Simulation summary

1. tetragonal VCu2Ge (I4/mmm), -1% uniaxial strain along [110]: r²SCAN DOS within ~0.2 eV of E_F 0.832 states/eV per atom, average Fermi velocity 3.451 10⁵ m/s, strain energy per atom 1.188 meV atom⁻¹, applied uniaxial stress (σ > 0 for tension) -2.745 GPa
2. SrAgGa3 (I4mm): PBEsol DOS within ~0.2 eV of E_F 0.340 states/eV per atom, Voigt–Reuss–Hill shear modulus 27.39 GPa, Hill Young's modulus E_H 71.30 GPa, elastic stiffness coefficient c11 94.10 GPa, elastic stiffness coefficient c12 27.48 GPa, elastic stiffness coefficient c13 51.14 GPa
3. 1T''-VTe2 (C2/m), +3.6% shear strain between [100] and [010]: LDA DOS within ~0.2 eV of E_F 0.605 states/eV per atom
4. RuPd3Ge4 (Pm): LDA DOS within ~0.2 eV of E_F 0.372 states/eV per atom
5. tetragonal Y2IrCo (P4/mmm): WC DOS within ~0.2 eV of E_F 0.425 states/eV per atom, average Fermi velocity 5.547 10⁵ m/s, spin polarization near the Fermi level 8.87 %, highest spin magnetic moment among all atomic sites 0.784 Bohr magnetons
6. orthorhombic KU2Se6 (Immm): LDA DOS within ~0.2 eV of E_F 1.661 states/eV per atom, spin polarization near the Fermi level 91.83 %, highest spin magnetic moment among all atomic sites 1.783 Bohr magnetons
7. HfCr3Al2C2 (P3m1): PBEsol DOS within ~0.2 eV of E_F 0.651 states/eV per atom, Voigt–Reuss–Hill shear modulus 126.4 GPa, Hill Young's modulus E_H 306.9 GPa, elastic stiffness coefficient c11 339.8 GPa, elastic stiffness coefficient c12 84.38 GPa, elastic stiffness coefficient c13 110.8 GPa
8. rhombohedral Mg2HfBiO6 (R3): rSCAN DOS within ~0.2 eV of E_F 0.485 states/eV per atom
9. rock-salt YS (Fm-3m): r²SCAN DOS within ~0.2 eV of E_F 0.438 states/eV per atom, average Fermi velocity 9.031 10⁵ m/s, Voigt–Reuss–Hill shear modulus 49.57 GPa, Hill Young's modulus E_H 127.7 GPa, elastic stiffness coefficient c11 246.5 GPa, elastic stiffness coefficient c12 27.48 GPa; vs experimental value: shear modulus = 48.9 GPa (from the elastic constants, on a single crystal), Young's modulus = 125.5 GPa (single crystal, isotropic average of ultrasonic single-crystal elastic constants), C11 = 250 GPa, C12 = 20 GPa
10. tetragonal Ta3PdIr2 (P4/mmm): optB88-vdW DOS within ~0.2 eV of E_F 0.744 states/eV per atom
11. tetragonal Fe3Pt2Pd5 (P4/mmm), on the lattice of Fe3Pt2Ni5: r²SCAN (remark: doubtful) DOS within ~0.2 eV of E_F 0.620 states/eV per atom
12. W5Rh (P4/mmm): MS2 DOS within ~0.2 eV of E_F 1.042 states/eV per atom
13. monoclinic HfAu4Cd (C2/m), on the lattice of HfAu4Zn: HSE06 DOS within ~0.2 eV of E_F 0.253 states/eV per atom
14. trigonal LaPtAlO6 (P312): WC DOS within ~0.2 eV of E_F 0.890 states/eV per atom
15. cubic Ba2PtNiS6 (Fm-3m), at 3 GPa: HSE06 DOS within ~0.2 eV of E_F 0.641 states/eV per atom
16. tetragonal ZrNi2Si2 (I4/mmm), +6.75% shear strain between [100] and [001]: r²SCAN DOS within ~0.2 eV of E_F 0.540 states/eV per atom, strain energy per atom 20.16 meV atom⁻¹, shear stress component 7.093 GPa
17. hexagonal HfZrAl (P6_3/mmc): TPSS DOS within ~0.2 eV of E_F 0.937 states/eV per atom
18. orthorhombic WTa (Cmm2): TPSS DOS within ~0.2 eV of E_F 0.731 states/eV per atom
19. rhombohedral Ti4C3Pb (R-3m): PBEsol DOS within ~0.2 eV of E_F 0.452 states/eV per atom
20. orthorhombic TiSi (Cmmm), +1.5% uniaxial strain along [001]: SG4 DOS within ~0.2 eV of E_F 0.533 states/eV per atom, average Fermi velocity 4.355 10⁵ m/s, strain energy per atom 1.716 meV atom⁻¹, applied uniaxial stress (σ > 0 for tension) 2.685 GPa
21. tetragonal Fe3B2 (P4/mbm), at 1.5 GPa: PBEsol DOS within ~0.2 eV of E_F 0.829 states/eV per atom, spin polarization near the Fermi level -25.84 %, highest spin magnetic moment among all atomic sites 1.804 Bohr magnetons, MAE (positive for easy axis) -0.019 meV atom⁻¹, K_u -0.375 MJ/m³, μ_orb of the most magnetic element 0.035 Bohr magnetons
22. tetragonal Ca2MgAg4Ga3 (P-4m2): BLYP DOS within ~0.2 eV of E_F 0.493 states/eV per atom
23. rhombohedral Mn3Ru4Zn (R-3m), on the lattice of Ta3Ru4Zn: PBEsol DOS within ~0.2 eV of E_F 0.899 states/eV per atom, spin polarization near the Fermi level 29.34 %, highest spin magnetic moment among all atomic sites 3.165 Bohr magnetons
24. monoclinic BiSbSTe2 (Cm): vdW-DF3-opt2 DOS within ~0.2 eV of E_F 0.118 states/eV per atom
25. tetragonal Ti3Co2Cu (P4/mmm): LDA DOS within ~0.2 eV of E_F 1.147 states/eV per atom
26. rhombohedral Hf2Ni3Cu3 (R32): PBEsol DOS within ~0.2 eV of E_F 0.440 states/eV per atom
27. orthorhombic LaLu5IrSe2 (Amm2): BEEF-vdW DOS within ~0.2 eV of E_F 0.713 states/eV per atom
28. monoclinic HfZrTiN2 (Cm): PBEsol DOS within ~0.2 eV of E_F 0.445 states/eV per atom
29. tetragonal Sr2HfNbSe6 (P4/mmm): revTPSS DOS within ~0.2 eV of E_F 0.317 states/eV per atom
30. orthorhombic Ru3RhAl4 (Cmmm): WC DOS within ~0.2 eV of E_F 0.635 states/eV per atom
31. tetragonal TiTa4Cr5 (P4/mmm): r²SCAN DOS within ~0.2 eV of E_F 1.194 states/eV per atom
32. tetragonal FePt3Cd2 (P4/mmm), on the lattice of FePt3Zn2: HSE12s DOS within ~0.2 eV of E_F 0.285 states/eV per atom, spin polarization near the Fermi level -31.62 %, highest spin magnetic moment among all atomic sites 3.861 Bohr magnetons